{"formula": "Ca2HfPtO6", "sg": "C2/m, #12", "xc": "DFT-PBEsol", "hole effective mass (harmonic mean over directions) [m_0]": 2.715}
{"formula": "Mn3Sn", "sg": "P63/mmc, #194", "case": "spin-unpolarized", "xc": "DFT-PBE", "a [Å]": 5.467, "lattice constant c [Å]": 4.153, "ρ_calc [g cm⁻³]": 8.761, "nearest-neighbor distance averaged over all atoms [Å]": 2.483, "lab value": "Mn3Sn (Ni3Sn (D0_19) type, P63/mmc): a = 5.665, c = 4.533 Å (Mn-saturated at 490-640 C, X-ray diffraction)"}
{"formula": "NbWO5", "sg": "Pmmm, #47", "xc": "DFT-PBEsol", "density of states N(E) averaged over approximately EF ± 0.4 eV [states/eV per atom]": 0.301}
{"formula": "Ti3NbAl2C2", "sg": "P3m1, #156", "xc": "DFT-r2SCAN", "density of states N(E) averaged over approximately EF ± 0.4 eV [states/eV per atom]": 0.329}
{"formula": "BaSrHf2O6", "sg": "Fm-3m, #225", "case": "(111)-plane biaxial strain: -0.5%", "xc": "HSE06@PBE", "computed direct gap Eg,dir [eV]": 5.367}
{"formula": "SnSi3O8", "sg": "Imm2, #44", "xc": "DFT-PBEsol", "conduction-band effective mass [m_0]": 0.37}
{"formula": "ZrHfO4", "sg": "C2, #5", "xc": "DFT-PBE", "conduction-band effective mass [m_0]": 0.71}
{"formula": "FeI2", "sg": "P-3m1", "case": "-4.5% biaxial strain in the (0001) plane", "xc": "DFT-r2SCAN", "density of states N(E) averaged over approximately EF ± 0.4 eV [states/eV per atom]": 0.676, "largest local magnetic moment (spin contribution) [μ_B]": 3.381, "lab value": "unstrained FeI2 (CdI2 type, P-3m1): ordered moment 3.7 μB (for Fe)"}
{"formula": "In3P2As", "sg": "P3m1, #156", "xc": "DFT-PBE", "average volume per atom [Å3/atom]": 27.7}
{"formula": "CSi3", "sg": "Cmcm", "xc": "PET-OMat-S (machine-learned potential)", "average volume per atom [Å3/atom]": 15.0}
{"formula": "α-LiBO2", "xc": "DFT-PBEsol", "average volume per atom [Å3/atom]": 9.3, "lab value": "volume 9.26 Å³/atom (diffraction)"}
{"formula": "Sn4S2SeTe", "sg": "Pm", "case": "on the lattice of Ge4S2SeTe", "xc": "rev-vdW-DF2", "nearest-neighbor distance averaged over all atoms [Å]": 2.660, "Sn-site bond distance averaged over the first neighbor shell [Å]": 2.672}